First-principles data

In$_2$SbP [No. 99] by r2SCAN+rVV10 => formation energy per atom 0.05 eV per atom
InGa$_4$P$_3$Sb$_2$ [No. 8] by PBE+SOC => calculated E$_{gap}$ 0.34 eV
Ca [Im-3m] by DFT (PBE) => V/N 42.2 A^3/atom; vs expt.: Ca (Fm-3m): volume = 43.93 Å³/atom (298 K, diffraction)
NbCo$_2$ [No. 227] by r2SCAN+rVV10 => average DOS within approximately ±0.2 eV of the Fermi level 1.457 states/eV per atom, VRH Poisson's ratio 0.282, polycrystalline longitudinal elastic wave velocity v$_l$ 6.804 km s⁻¹, speed of sound (shear waves, polycrystal) 3.747 km s⁻¹, elastic-constant Debye temperature T$_D$ 538.8 K; vs expt.: Debye temperature = 495 K (MgCu2 type, calorimetric, extrapolated to 0 K)
Y$_2$Ga$_2$AlInN$_6$ [No. 1], P1 order with 50% unlike pairs by r2SCAN+D3(BJ)-ATM => V/N 13.6 A^3/atom
CdAuSb [No. 129], at 3 GPa by vdW-DF-cx => density of states at the Fermi level 0.248 states/eV per atom
Mg$_2$SnSiO$_6$ [No. 146] by SevenNet-0 (machine-learned potential) => min. optical phonon freq. at Γ (imag. as negative) 184.3 cm⁻¹
mercury(II) bromide (HgBr$_2$) [No. 137], -3% biaxial strain in the (001) plane, other dimensions held by r2SCAN+D3(BJ) => calculated E$_{gap}$ 1.64 eV; vs expt.: unstrained HgBr2 (Cmc21): band gap = 3.5 eV (end member of Hg(BrxI1-x)2)
Sn$_3$C$_2$Ge [No. 186] by RPBE => average DOS within approximately ±0.4 eV of the Fermi level 0.180 states/eV per atom
HgZnS2 [P3m1], +1% biaxial strain in the (11-20) plane by Stillinger-Weber (force field) => V/N 22.6 A^3/atom
YSc$_4$In$_3$N$_8$ [No. 6], -2% biaxial strain in the (001) plane by hybrid DFT (HSE06) => calculated lowest direct bandgap 2.201 eV
V$_3$S$_4$Se$_2$ [No. 164], on the lattice of Sn3S4Se2 by rVV10 => average nearest-neighbor distance 2.508 Å, average distance from the V site to its 6 nearest neighbors 2.536 Å
Pb$_2$TiNbO$_6$ [No. 123] by DFT (PBE) => V/N 13.1 A^3/atom
Cd4Se3S [Pm-3m], -1% biaxial strain in the (001) plane by DFT (PBEsol) => V/N 21.3 A^3/atom
Mn$_2$Fe$_3$ [No. 69], -2.4% biaxial strain in the (001) plane by optB88-vdW => net spin moment 1.49 Bohr magnetons per atom
LiFeNbO$_4$ [No. 74], +1.5% shear strain between [100] and [010] by PET-OMat-S (machine-learned potential) => strain energy per atom -0.025 meV per atom, τ 0.149 GPa
Pd12Sn3Sb [Pmm2] by DFT (PBEsol) => formation energy per atom -0.49 eV per atom
Cd$_3$SO$_6$ [No. 11] by rev-vdW-DF2 (remark: doubtful: the gap is so narrow that the bands may be inverted) => m$_h$* (harmonic average over directions) 0.898 m_e
NiPtAg$_2$Cu$_4$ [No. 123] by DFT (PBE) => average DOS within approximately ±0.4 eV of the Fermi level 0.409 states/eV per atom
Cs6ZnSnTe6 [Cm] by DFT (PBEsol) => V/N 47.4 A^3/atom
CsCl-type RuSi [Pm-3m] by DFT (PBE) => polycrystalline longitudinal elastic wave velocity v$_l$ 6.813 km s⁻¹, speed of sound (shear waves, polycrystal) 3.507 km s⁻¹, elastic-constant Debye temperature T$_D$ 501.0 K
YScAl$_2$N$_4$ [No. 10], -1.5% biaxial strain in the (001) plane, other dimensions held by DFT (LDA) (remark: without LO-TO splitting) => highest optical phonon frequency at Γ 718 cm⁻¹
indium(III) phosphide (InP), +0.5% biaxial strain in the (001) plane by DFT (PBE) => strain energy per atom 0.341 meV per atom, mean biaxial stress (tension positive) 0.413 GPa
Ag2I3 [R-3c] by LAK => average DOS within approximately ±0.2 eV of the Fermi level 1.067 states/eV per atom